{"formula": "tetragonal Ti2LaKO6", "sg": "P4/mmm, no. 123", "case": "(001)-plane biaxial strain: -0.8%", "xc": "AM05", "calculated direct gap E_g,dir [eV]": 2.031}
{"formula": "4H-SiC", "case": "input structure: variant 2 in space group P63mc", "xc": "r2SCAN", "remark": "doubtful: it includes the strain energy of another functional's geometry", "relative energy E_rel (reference: R3m structure) [meV per atom]": 0.21}
{"formula": "monoclinic ZrSi3O8", "sg": "P2/m, no. 10", "xc": "MACE-MPA-0 (machine-learned potential)", "remark": "without LO-TO splitting", "top zone-centre optical mode [cm^-1]": 887}
{"formula": "tetragonal ordered Hf0.5Zr0.5N", "sg": "P4mm, no. 99", "case": "(001)-plane biaxial strain: -2%", "xc": "PET-MAD-S 1.6 (machine-learned potential)", "energy difference ΔE with respect to the unstrained lattice [meV per atom]": 17.56, "⟨σ_∥⟩ (tension positive) [GPa]": -12.47}
{"formula": "monoclinic ordered NiSi0.125Ge0.875", "sg": "Pm, no. 6", "case": "(001)-plane biaxial strain: +0.8%", "xc": "PBEsol", "mean atomic volume [Å³ per atom]": 13}
{"formula": "Ruddlesden-Popper MnSr2O4", "xc": "SevenNet-l3i5 (machine-learned potential)", "mean atomic volume [Å³ per atom]": 13, "expt.": "volume = 12.80 Å³/atom (diffraction)"}
{"formula": "LiGaCl4", "sg": "C2/m", "case": "+1.5% uniaxial strain along [010]", "xc": "HSE06@PBE", "calculated bandgap energy [eV]": 4.5}
{"formula": "orthorhombic CaBaAsI", "sg": "Pmm2, no. 25", "xc": "PET-OMAD-S (machine-learned potential)", "mean atomic volume [Å³ per atom]": 46}
{"formula": "tetragonal CoMnLa2Si2", "sg": "P-4m2, no. 115", "case": "+3.6% [110] uniaxial strain", "xc": "PBEsol", "mean atomic volume [Å³ per atom]": 20}
{"formula": "hexagonal Ru6LuYC4", "sg": "P6/mmm, no. 191", "case": "(0001)-plane biaxial strain: +0.75%", "xc": "r2SCAN", "mean atomic volume [Å³ per atom]": 13}
{"formula": "BeMnSbCl", "sg": "Cm", "xc": "rev-vdW-DF2", "ΔH_f [eV per atom]": -0.2}
{"formula": "rhombohedral NiRuGe4", "sg": "R-3m, no. 166", "case": "+2% [11-20] uniaxial strain, lateral dimensions fixed", "xc": "PBEsol", "calculated bandgap energy [eV]": 0.0}
{"formula": "monoclinic Hf2P3I3", "sg": "Pm, no. 6", "case": "(001)-plane biaxial strain: +1%", "xc": "PBE+D3(BJ)", "mean atomic volume [Å³ per atom]": 29}
{"formula": "orthorhombic Al2GaBN4", "sg": "Pmm2, no. 25", "case": "under 4 GPa", "xc": "rev-vdW-DF2", "longest B–neighbour distance in the first coordination sphere [angstrom]": 1.470, "volume change [%]": -10.25}
{"formula": "PbSb2O6-type CaSb2O6", "sg": "P-31m, no. 162", "case": "+0.75% [1-100] uniaxial strain", "xc": "HSE06@PBE", "calculated direct gap E_g,dir [eV]": 4.855}
{"formula": "tetragonal Ti2YKO6", "sg": "P4/mmm, no. 123", "xc": "MACE-MPA-0 (machine-learned potential)", "softest optical mode frequency at q = 0 (negative if unstable) [cm^-1]": -130.1}